Q: What does DFT-r2SCAN give for Heusler Pd2MnSn?
A: The V/N is 16.4 Å^3/atom.
When Pd2MnSn (Fm-3m) is measured, the volume is 16.25 Å³/atom (diffraction).

Task: estimate the PBE0 result for Na3Sn2ClF6 (R-3c).
Answer: theoretical smallest direct band-gap energy Eg,dir 5.29 eV

Q: What does vdW-DF3-opt2 give for orthorhombic indium vanadate?
A: The elastic constant C33 is 141 GPa, the elastic constant C44 is 44.2 GPa and the elastic constant C66 is 33.7 GPa.

Q: What does rVV10 give for brucite magnesium dihydroxide (P-3m1) (remark: without LO-TO splitting)?
A: The maximum zone-center phonon frequency (no LO-TO splitting) is 3650 cm-1.
When Mg(OH)2 (P-3m1) is measured, the highest zone-centre phonon is 3697 cm⁻¹ (brucite, powder, FTIR).

Q: What does PBE+D3 give for spinel tricobalt tetraoxide (remark: D3 may have made this false)?
A: The V/N is 9.3 Å^3/atom.
When it is measured, the volume is 9.37 Å³/atom (diffraction).

Task: estimate the DFT (LDA) result for K2AgIn3Se6 (C2/c).
Answer: theoretical band-gap energy 1.03 eV

Q: What does r2SCAN+U give for O'3-sodium nickelate (C2/m) (remark: in its own antiferromagnetic order)?
A: The net spin moment is 0.00 μB/atom.

Q: What does revPBE give for LaSbS2Br2 (P2_1/c) (remark: it relaxed far from the starting structure)?
A: The lattice parameter a is 8.801 Å, the b-axis lattice constant is 9.457 Å, the unit-cell parameter c is 22.711 Å and the angle between the a and c axes is 103.93 degrees.

Task: estimate the PET-OMATPES (a learned potential that was trained on r2SCAN), at its own relaxed structure and not DFT's result for LiClO4 (Pnma).
Answer: enthalpy of formation -0.62 eV atom⁻¹
Measurements on it find a formation enthalpy of -380.7 kJ/mol (298 K).

Task: estimate the DFT-PBE result for full-Heusler Fe2MnSi.
Answer: enthalpy of formation -0.34 eV atom⁻¹

Task: estimate the r2SCAN+rVV10, corrected for spin-orbit coupling result for AlI3 (aluminum triiodide) (P2_1/c).
Answer: enthalpy of formation -0.72 eV atom⁻¹
In the lab, it shows a formation enthalpy of -72.8 kcal/mol (298 K).

Task: estimate the DFT-PBE result for Li2MoO4 (R-3).
Answer: low-frequency dielectric constant 5.5
As measured, it has a static permittivity of 5.5 (ceramic, microwave frequency).